| Compound | Symmetry | Case | Method | Result | experimental value |
|---|---|---|---|---|---|
| Ba4PtO6 | #167 | - | HSE06 hybrid DFT | lattice parameter along the a axis 10.23 Å; lattice parameter c 12.65 Å | a = 10.21, c = 12.617 Å (diffraction) |
| TiPd4Al3 | #166 | Zn dopant on an Al site (ZnAl) (site 1 of 2), 1 in every 12 substituted | r2SCAN meta-GGA | lattice parameter along the a axis 4.362 Å; lattice parameter c 21.25 Å; average nearest-neighbor distance at the 8-coordinate dopant site 2.708 Å; volume change per atom -0.095 % | - |
| MnIr3Al2 | #123 | - | GGA-PBEsol | lattice parameter along the a axis 2.956 Å; lattice parameter c 9.206 Å | - |
| IrIn6 | #123 | - | r2SCAN meta-GGA | lattice parameter along the a axis 4.585 Å; lattice parameter c 8.024 Å | - |
| WVO4 | #109 | - | r2SCAN meta-GGA | lattice parameter along the a axis 6.675 Å; lattice parameter c 5.598 Å; D_calc 7.955 g/cm3; mean nearest-neighbor separation 1.925 Å; closest atom–atom distance 1.880 Å | - |
| Sc4Ge2O | I4/mmm | Sn substituting for Ge, 1 in 10 | r2SCAN meta-GGA | lattice parameter along the a axis 4.157 Å; lattice parameter c 14.84 Å; average nearest-neighbor distance at the 9-coordinate dopant site 3.028 Å; volume change per atom 1.245 % | - |
| Ba4N2ClI | #12 | - | HSE06 hybrid DFT | lattice parameter along the a axis 4.145 Å; lattice parameter c 47.77 Å; D_calc 5.184 g/cm3; mean nearest-neighbor separation 2.969 Å; mean bond length at the Cl site for 6-fold coordination 3.337 Å | - |
| BaLaAlS4 | #11 | - | r2SCAN meta-GGA | lattice parameter along the a axis 6.697 Å; cell parameter along the b axis 6.716 Å; lattice parameter c 8.555 Å | - |
| Sc9ZrIn2 | #123 | Y dopant on a Sc site (YSc) (site 1 of 4), 1 in every 18 substituted | r2SCAN meta-GGA | lattice parameter along the a axis 4.537 Å; lattice parameter c 13.92 Å; average nearest-neighbor distance at the 12-coordinate dopant site 3.261 Å; volume change per atom 1.286 % | - |
| BaSrGa4O8 | #44 | - | r2SCAN meta-GGA | lattice parameter along the a axis 8.446 Å; cell parameter along the b axis 9.282 Å; lattice parameter c 5.238 Å | - |
| Pt7Cu | #225 | Li dopant on a Cu site (LiCu), 1 in every 4 substituted | r2SCAN meta-GGA | lattice parameter along the a axis 7.802 Å; average nearest-neighbor distance at the 12-coordinate dopant site 2.755 Å; volume change per atom -0.116 % | - |
| SnO2 | #1 | N dopant on an O site (NO) (site 6 of 8), doped with 6.25% nitrogen | GGA-PBEsol | lattice parameter along the a axis 5.741 Å; cell parameter along the b axis 8.449 Å; lattice parameter c 8.222 Å; average nearest-neighbor distance at the 2-coordinate dopant site 2.079 Å; volume change per atom 0.400 % | - |
| Pd4Ag3Cu | #12 | - | r2SCAN meta-GGA | lattice parameter along the a axis 5.565 Å; cell parameter along the b axis 5.564 Å; lattice parameter c 8.397 Å | - |
| Sr2ScSbO6 | #12 | - | r2SCAN meta-GGA | lattice parameter along the a axis 9.837 Å; cell parameter along the b axis 5.686 Å; lattice parameter c 5.719 Å | - |
| ScAgAs2 | #129 | - | r2SCAN meta-GGA | lattice parameter along the a axis 3.840 Å; lattice parameter c 10.16 Å; D_calc 6.709 g/cm3; mean nearest-neighbor separation 2.765 Å; closest atom–atom distance 2.715 Å | - |
| In4Ga3Sb7 | I-4m2 | Zn substituting for Ga (site 2 of 2), 1 in 6 | r2SCAN meta-GGA | lattice parameter along the a axis 4.497 Å; lattice parameter c 44.69 Å; average nearest-neighbor distance at the 4-coordinate dopant site 2.652 Å; volume change per atom -0.399 % | - |